Calculations on SrI2 [Pnma, no. 62] with r2SCAN+rVV10 and r2SCAN yield a wavenumber of the most intense infrared band of 111 cm^-1, an intensity of the strongest IR band of 82.8 km/mol, a sum of IR intensities of 260 km/mol and an ωLO,max of 153 cm^-1. Calculations on WSe2 [P-6m2, no. 187] with r2SCAN and r2SCAN+rVV10 yield an ωLO,max of 309 cm^-1. With r2SCAN, we obtain for LiCrSnS4 [Imma, no. 74] (remark: without LO-TO splitting) a highest optical phonon frequency at Γ of 394 cm^-1. With r2SCAN, we obtain for K2H7P3O9 [P-1, no. 2] (remark: without LO-TO splitting) a highest optical phonon frequency at Γ of 3046 cm^-1. With r2SCAN, we obtain for Pb2O3 [P21/c, no. 14] (T/K = 600) a third-order force as a percentage of the second-order force for classical thermal displacements of 25, a four-phonon scattering as a percentage of all scattering of heat-carrying phonons of 16 and a tunnelling contribution as a percentage of thermal conductivity of 41. Calculations on Ga4B6O15 [R3] with r2SCAN (remark: signs depend on the cell's orientation) yield a Pockels tensor component r33 of -0.87 pm/V, a Pockels tensor component r13 of 0.77 pm/V, a Pockels tensor component r51 of 0.75 pm/V, a Pockels tensor component r22 of -0.31 pm/V, a Pockels tensor component r11 of 0.18 pm/V and a Pockels tensor component r41 of 0.01 pm/V. With r2SCAN with spin–orbit coupling, we obtain for positive charge carriers (holes) in h-BN a S (900 K, doping 1e+18 cm⁻³) of 804 μV/K, a S (900 K, doping 1e+19 cm⁻³) of 606 μV/K, a S (900 K, doping 1e+20 cm⁻³) of 408 μV/K and a S (900 K, doping 1e+21 cm⁻³) of 210 μV/K. Calculations on X2 phase Y2SiO5 with r2SCAN (remark: without LO-TO splitting) yield a highest optical phonon frequency at Γ of 994 cm^-1. Experiment gives it a highest zone-centre phonon of 970.5 cm⁻¹ (infrared generalized ellipsometry). Calculations on PrCuAl3 [I4mm, no. 107] with r2SCAN yield a square root of the per-axis mean-square displacement (MSD) of Pr at 0 K of 0.034 Å, a square root of the per-axis mean-square displacement (MSD) of Cu at 0 K of 0.044 Å and a square root of the per-axis mean-square displacement (MSD) of Al at 0 K of 0.053 Å. Calculations on L12 FeNi3 (T/K = 600) with r2SCAN yield an upper cut-off frequency enclosing 50% of the integrated spectral thermal conductivity κ(ω) of 162 cm^-1 and an upper cut-off frequency enclosing 90% of the integrated spectral thermal conductivity κ(ω) of 224 cm^-1. With r2SCAN, we obtain for LaIrGe3 [I4mm, no. 107] a plasma energy ħω_p of 3.8 eV, an rms Fermi velocity of 0.63 ×10⁶ m/s, an ω_log of 15 meV, a root-mean-square phonon energy ħω_2 weighted by electron–phonon coupling of 17 meV, an EPC constant λ × second moment of the phonon energy ⟨ω²⟩ of 100 meV² and a λ-weighted median phonon energy of 14 meV. With r2SCAN, we obtain for BaAg2 [P6/mmm, no. 191] a pressure coefficient of the highest-frequency mode of 5.1 cm-1/GPa, a mode Grüneisen parameter of the highest-frequency phonon of 1.40, a min. Grüneisen γ (modes ≥ 50 cm-1) of 0.8 and a bulk modulus of 34 GPa. Calculations on Sr2ZnSi2O7 [P-421m, no. 113] (T/K = 600) with r2SCAN yield a median mean free path Λ of thermal energy carriers of 14 nm, a median speed of heat-carrying phonons of 3.1 km s⁻¹ and a median τph (heat carriers) of 4.7 ps. Calculations on Ca2MgBi2 [Cmc21, no. 36] with HSE06 with spin–orbit coupling yield an intrinsic σ/τ along c at 300 K of 0.025 ×10¹⁸ per Ω m s, an intrinsic σ/τ along c at 600 K of 0.39 ×10¹⁸ per Ω m s and an intrinsic σ/τ along c at 900 K of 1.1 ×10¹⁸ per Ω m s. With r2SCAN+rVV10, we obtain for GeSe2 [Fdd2, no. 43] (T/K = 300) a lattice thermal conductivity κL in the a direction of 0.62 W m-1 K-1, a lattice thermal conductivity along [010] of 0.52 W m-1 K-1 and a c-axis lattice thermal conductivity of 0.29 W m-1 K-1. With r2SCAN, we obtain for MgCrSe2 [P4/mmm, no. 123] (T/K = 600) a third-order force as a percentage of the second-order force for classical thermal displacements of 30, a four-phonon scattering as a percentage of all scattering of heat-carrying phonons of 22 and a tunnelling contribution as a percentage of thermal conductivity of 5. Calculations on Mn2SiO4 [Pnma, no. 62] with r2SCAN+U yield a cv at 298 K of 0.628 J g⁻¹ K⁻¹. With r2SCAN+rVV10, we obtain for francisite-type BiCu3O2(SeO3)2I (T/K = 300) a median vg (heat carriers, lowest-κ direction) of 1.4 km s⁻¹ and a median lifetime of heat-carrying phonons along the direction of lowest thermal conductivity of 15 ps. Calculations on RbNa2NbO4 [I-42m] with r2SCAN (remark: without LO-TO splitting) yield a highest optical phonon frequency at Γ of 809 cm^-1. With r2SCAN, we obtain for Sc4AsTe3 [Cmmm, no. 65] an E_f of -1.4 eV atom⁻¹. Calculations on TbNi(SO4)(OH)3 [P212121, no. 19] with r2SCAN+U and HSE06 (remark: signs depend on the cell's orientation) yield a piezoelectric constant e14 of -0.12 C m⁻², a piezoelectric constant e25 of -0.11 C m⁻² and a piezoelectric constant e36 of -0.06 C m⁻². With r2SCAN, we obtain for Zn2Ge2As3P [C2] a max. phonon frequency of 367 cm^-1, a maximum ωLO(Γ) of 367 cm^-1, a DOS-weighted average phonon frequency ωav of 193 cm^-1, a Debye temperature from the first moment of the phonon density of states of 371 K, a largest phonon DOS gap of 46 cm^-1 and a vibrational energy at 0 K of 35.9 meV per atom. With r2SCAN with spin–orbit coupling, we obtain for electrons in SrZrO3 [Imma] a S (300 K, doping 1e+18 cm⁻³) of -474 μV/K, a S (300 K, doping 1e+19 cm⁻³) of -280 μV/K, a S (300 K, doping 1e+20 cm⁻³) of -113 μV/K and a S (300 K, doping 1e+21 cm⁻³) of -52 μV/K. Calculations on CaNiOTe [P21/m, no. 11] with r2SCAN yield a closest Ni–O contact distance of 1.95 Å, a closest Ca–O contact distance of 2.27 Å and a closest Ni–Te contact distance of 2.55 Å.